crystal  space group  functional  length of lattice vector a [Å]  measured
Na3AgIn2  Fd-3m  DFT (r2SCAN)  13.662  a = 13.714 Å (diffraction structure determination)